We ran r2SCAN on Co5Hg intermetallic (space group Cmmm) and found that its bulk elastic modulus is 163 GPa. When Al5NPAs3 (space group Imm2) is calculated with MACE-MPA-0 (machine-learned potential), the bulk elastic modulus is 92 GPa. When AsInS (space group C2/m) is calculated with rev-vdW-DF2, the bulk elastic modulus is 21 GPa. When Au3Ni4 (space group C2/m) is calculated with PET-OMat-S (machine-learned potential), the bulk elastic modulus is 168 GPa. When BI3 (space group P6_3/m) (P = 8 GPa) is calculated with PBEsol+D3, the bulk elastic modulus is 49 GPa. We ran HSE06 on Pb2AlNbO6 (space group Fm-3m) and found that its bulk elastic modulus is 190 GPa. We ran MACE-MPA-0 (machine-learned potential) on Na2YBiTe4 (space group P2/m) and found that its bulk elastic modulus is 25 GPa. When Sc2CoCrO6 (scandium cobalt chromium oxide) (space group R-3) is calculated with SevenNet-l3i5 (machine-learned potential), the bulk elastic modulus is 121 GPa. When NpTe (neptunium telluride) (space group Fm-3m) is calculated with PBEsol, the bulk elastic modulus is 69 GPa. In the lab, it shows a bulk modulus of 62 GPa. When Cu2HgSSe3Sn (space group Aem2) is calculated with PET-OMat-S (machine-learned potential), the bulk elastic modulus is 52 GPa. When InHF2 (space group P63/mmc) is calculated with Hartree-Fock, the bulk elastic modulus is 14 GPa. We ran PBEsol on B3Ca2N6NaSr2 (space group Fmmm) and found that its bulk elastic modulus is 84 GPa.